CaRuRhC₂ (I4̄m2, #119)
functional: DFT-PBEsol
calculated electronic band gap: 0.00 eV

Ga5As2Sb3 (I-4m2)
functional: DFT (LDA)
calculated HOMO-LUMO gap: 0.000 eV

ordered Hf₀.₅Ti₀.₅GeO₄ (Pm, #6), F_O defect (site 7 of 8), 1 in 32
functional: DFT-r2SCAN
substitutional energy: -0.06 eV

ordered Cd₀.₂₅Zn₀.₇₅S₀.₅Te₀.₅ (P3m1, #156)
functional: DFT-PBEsol
harmonic mean of the directional hole effective masses: 0.202 m_e
G_VRH: 23.56 GPa
Hill-averaged Young's modulus: 62.16 GPa
stiffness matrix element C11: 90.31 GPa
stiffness matrix element C12: 43.78 GPa

Cs₂IrCl₄Br₂(100) slab (I4/mmm, #139), 14.8 Å film
functional: N12
magnetic moment per atom: 0.11 μB per atom

CuClI (P-1)
functional: DFT (LDA)
electronic density of states near the Fermi level (within about 0.2 eV): 0.536 states/eV per atom

Ni₃Co (P6₃/mmc, #194)
functional: WC
electronic density of states near the Fermi level (within about 0.4 eV): 1.403 states/eV per atom
spin polarization around the Fermi energy: -73.24 %
largest single-site spin moment (m_max): 1.771 μB
measured: Ni3Co (alloy, Fm-3m): ordered moment = 1.9 μB (for Co, neutron diffuse scattering)

CoPtNi₂Al₄ (P4mm, #99), Mn_Co defect, 1 in 4
functional: AM05
electronic density of states near the Fermi level (within about 0.4 eV): 0.468 states/eV per atom

SrAuSn (P6̄m2, #187)
functional: r2SCAN+SOC
V/N: 27.2 Å³/atom
measured: SrAuSn (Pnma): volume = 25.91 Å³/atom (diffraction)

chromium diarsenide (Pnn2, #34), neutral Oᵢ defect, 36-atom cell
functional: DFT-PBEsol
remark: doubtful
net μ_spin per cell: 0.102 μB
largest single-site spin moment (m_max): 2.113 μB

Pt₇Ni (Fm3̄m, #225), neutral Bᵢ defect, 32-atom cell
functional: DFT-r2SCAN
remark: doubtful: the cells may be in different spin or electronic states, so their differences needn't come from the stated change
electronic density of states near the Fermi level (within about 0.4 eV): 1.126 states/eV per atom
spin polarization around the Fermi energy: -24.19 %
net μ_spin per cell: 8.383 μB
largest single-site spin moment (m_max): 1.145 μB

lead (I4₁/amd, #141)
functional: DFT-HSE06
V/N: 31.9 Å³/atom
measured: Pb (Fm-3m): volume = 30.33 Å³/atom (diffraction)

zirconium diboride, slab cut parallel to the (101̄1) plane, about 13 Å thick, with Ti for the outermost Zr
functional: DFT-r2SCAN
work function: 4.70 eV

Rb2CaCdF6 (Fm-3m)
functional: DFT-r2SCAN
unit-cell parameter a: 8.862 Å

V₄C₂PS (P6̄m2, #187), neutral S_C defect, 32-atom cell
functional: HSEsol
electronic density of states near the Fermi level (within about 0.4 eV): 0.446 states/eV per atom

Ti₄C₂SbP (P6̄m2, #187)
functional: DFT-HSE06
electronic density of states near the Fermi level (within about 0.4 eV): 0.385 states/eV per atom

Mo₄Rh₈Co₃Ni (Cm, #8)
functional: DFT-r2SCAN
ρ: 11.20 g cm⁻³
average nearest-neighbor distance ⟨dNN⟩: 2.616 Å
unit-cell parameter a: 10.72 Å
unit-cell parameter b: 8.567 Å
unit-cell edge length c: 5.377 Å
β (conventional cell): 120.0 °

Ag₂ClF₂ (Fddd, #70)
functional: MS-PBEl
remark: doubtful: it includes the strain energy of another functional's geometry
formation energy: -0.72 eV per atom

Pt₆Ni₅P(001) slab (Immm, #71), 5.7 Å film
functional: DFT-HSE06
magnetic moment per atom: 0.54 μB per atom

Ba₃CaAu (R3̄m, #166), Na_Ca defect, 1 in 7
functional: DFT-r2SCAN
electronic density of states near the Fermi level (within about 0.4 eV): 1.231 states/eV per atom

BaLaSi₂ (P2₁/m, #11), Hf_Ba defect, 1 in 8
functional: DFT-HSE06
substitutional energy: 1.55 eV

Co₂PdNi₃ (C2/m, #12)
functional: DFT-PBEsol
lowest Γ-point phonon frequency excluding acoustic modes (imaginary reported as negative): 124.6 cm⁻¹

Zr₂Ni₇(001) slab (C2/m, #12), 6.0 Å film
functional: DFT (LDA)
work function: 5.13 eV

Ca₂PtSi (R3m, #160), neutral V_Si defect, 28-atom cell, from the pure elements
functional: DFT-PBEsol
defect formation energy: 2.03 eV

ordered Ta₀.₅Nb₀.₅Pd₃ (P6̄m2, #187)
functional: vdW-DF3-opt2
V/N: 15.3 Å³/atom

PrMnSi (P4/nmm, #129)
functional: rev-vdW-DF2+U
electronic density of states near the Fermi level (within about 0.2 eV): 1.329 states/eV per atom
spin polarization around the Fermi energy: 41.37 %
largest single-site spin moment (m_max): 2.327 μB
measured: PrMnSi (Pmmn): ordered moment = 2.86 μB (for Mn, 2 K, neutron powder diffraction)

La₉Ga₄(101) slab (I4/m, #87), 4.7 Å film
functional: DFT-r2SCAN
surface energy per unit area: 0.88 J/m^2

Y₈SbAs₃Te₄ (R3̄m, #166)
functional: r2SCAN+SOC
electronic density of states near the Fermi level (within about 0.4 eV): 0.363 states/eV per atom

Mg3Y3IrZn2 (P-62m), (10-10) surface, 6.2 Å film
functional: r2SCAN+SOC
work function: 3.02 eV

CoPt₃Al₄ (Im3̄m, #229)
functional: DFT-PBEsol
V/N: 13.7 Å³/atom

Ga5P3Se3 (Pm), Cl substituting for Se (3-fold site), 1 in 9
functional: DFT-r2SCAN
substitutional energy: 1.08 eV

calcium pyrotantalate (Fd3̄m, #227), P_O defect (next to 2 Ta), 1 in 28
functional: MACE-MPA-0 (machine-learned potential)
substitutional energy: 7.71 eV